{"formula": "1T-SnSe2", "sg": "P-3m1", "xc": "PET-OMat-S+D3(BJ) (machine-learned potential)", "volume per atom [Å³ per atom]": 25.7, "experimental value": "volume 25.64 Å³/atom (diffraction)"}
{"formula": "Cd₅S₃Se₂", "sg": "R3m, no. 160", "xc": "SCAN", "computed minimum direct energy gap [eV]": 1.098}
{"formula": "Ta3Nb2VC3", "sg": "P3m1", "xc": "DFT-PBE", "D(E) averaged from about 0.4 eV below to about 0.4 eV above E_F [states/eV per atom]": 0.421}
{"formula": "hafnium titanium nitride HfTi₂N₃", "sg": "P3̄m1, no. 164", "xc": "DFT (LDA)", "D(E) averaged from about 0.4 eV below to about 0.4 eV above E_F [states/eV per atom]": 0.365}
{"formula": "manganese cobalt arsenide MnCoAs", "sg": "Pmm2, no. 25", "case": "(100) surface, 5.3 Å slab", "xc": "DFT (LDA)", "E_vac − E_F [eV]": 4.27}
{"formula": "(110)-oriented niobium iron antimonide surface", "sg": "F4̄3m, no. 216", "case": "8.4 Å slab", "xc": "DFT-PBE", "remark": "doubtful", "avg. NN distance r_NN [angstrom]": 2.451, "slab thickness between the outermost nuclei [angstrom]": 6.720, "min. internuclear distance [angstrom]": 2.351}
{"formula": "guanajuatite (bismuth(III) selenide)", "case": "(001) surface, 11.4 Å slab", "xc": "vdW-DF2", "remark": "doubtful: it includes the strain energy of another functional's geometry", "surface energy σ [J/m^2]": 0.26}
{"formula": "Pd₃Zn intermetallic", "sg": "P6₃/mmc, no. 194", "case": "(0001) surface, 4.5 Å slab", "xc": "PW91", "remark": "doubtful: it includes the strain energy of another functional's geometry", "surface energy σ [J/m^2]": 1.20}
{"formula": "GaAs", "sg": "P3m1", "case": "neutral Ga vacancy, 36-atom cell", "xc": "DFT-PBEsol", "computed max. energy gap near E_F [eV]": 0.380, "computed highest occupied to lowest unoccupied eigenvalue gap [eV]": 0.000, "experimental value": "undoped GaAs (cubic, F-43m): band gap 1.42 eV (direct)"}
{"formula": "indium gallium aluminum arsenide In₂Ga₂AlAs₅", "sg": "R3m, no. 160", "case": "(112̄0) surface, 4.2 Å slab", "xc": "DFT-PBE", "ionization energy [eV]": 5.26}
{"formula": "(110)-oriented pyrite-type nickel disulfide surface", "case": "7.8 Å slab", "xc": "revPBE", "D(E) averaged from about 0.2 eV below to about 0.2 eV above E_F [states/eV per atom]": 0.694}
{"formula": "In2GaAs3", "sg": "Imm2", "case": "(100) surface, 8.5 Å film", "xc": "PET-MAD-S 1.6+D3(BJ) (machine-learned potential)", "surface energy σ [J/m^2]": 0.70}
{"formula": "palladium nickel silicide PdNiSi₂", "sg": "Pmn2₁, no. 31", "case": "(100) surface, 10.2 Å slab", "xc": "DFT-PBE", "surface energy σ [J/m^2]": 1.47}
{"formula": "(100)-oriented lead(II) bromide surface", "sg": "P4₂/mnm, no. 136", "case": "14.1 Å slab", "xc": "HSE06@PBE", "remark": "doubtful: the step to a band edge, which was taken from another method's bands, may not hold here", "computed minimum direct energy gap [eV]": 3.618, "experimental value": "bulk PbBr2 (Pnma): band gap 4.1 eV (8 K, two-photon excitation spectroscopy)"}
{"formula": "wolframite-type indium tantalate", "xc": "HSE06@PBE", "computed band gap [eV]": 5.44}
{"formula": "ZrTiO4", "sg": "Pmn21", "case": "(100) surface, 3.9 Å film", "xc": "DFT-PBEsol", "ionization energy [eV]": 7.61}
{"formula": "(100)-oriented Zn₃STe₂ surface", "sg": "I4̄m2, no. 119", "case": "4.2 Å slab", "xc": "DFT (LDA)", "EA [eV]": 3.49}
{"formula": "rock-salt SnSe", "sg": "Fm-3m", "case": "(001) surface, 11.9 Å film", "xc": "SevenNet-l3i5 (machine-learned potential)", "surface energy σ [J/m^2]": 0.10}
{"formula": "zinc-blende copper(I) bromide", "case": "I_Br center, sublattice concentration 1/16", "xc": "PBE+D3(BJ)", "computed max. energy gap near E_F [eV]": 0.225, "computed highest occupied to lowest unoccupied eigenvalue gap [eV]": 0.225, "experimental value": "undoped CuBr (cubic, F-43m): band gap 2.94 eV (293 K)"}
{"formula": "rutile titanium dioxide", "case": "v_Ti× center, 24 atoms per supercell", "xc": "DFT-PBEsol", "average displacement of first-nearest-neighbor atoms away from the defect site [angstrom]": 0.164, "maximum host-atom displacement [angstrom]": 0.442}
{"formula": "Pt₃Hg intermetallic", "sg": "Pm3̄m, no. 221", "case": "(111) surface, 4.6 Å slab", "xc": "optB88-vdW", "D(E) averaged from about 0.2 eV below to about 0.2 eV above E_F [states/eV per atom]": 1.345}
{"formula": "(0001)-oriented β-silicon nitride surface", "sg": "P6₃/m, no. 176", "case": "5.8 Å slab", "xc": "DFT-r2SCAN", "EA [eV]": 3.64, "experimental value": "Si3N4 (amorphous): electron affinity 2 eV"}
{"formula": "SrCaTiSnO₆", "sg": "Pmmm, no. 47", "xc": "DFT-r2SCAN", "remark": "doubtful: it includes the strain energy of another functional's geometry", "E_f [eV per atom]": -2.94}
{"formula": "2H-tin disulfide", "case": "2D sheet, 2 layers thick", "xc": "HSE06@PBE", "ionization energy [eV]": 7.28, "experimental value": "SnS2 (P-3m1): ionisation energy 6.44 eV (single crystal, 300 K, slight surface contamination, possible band bending, XPS)"}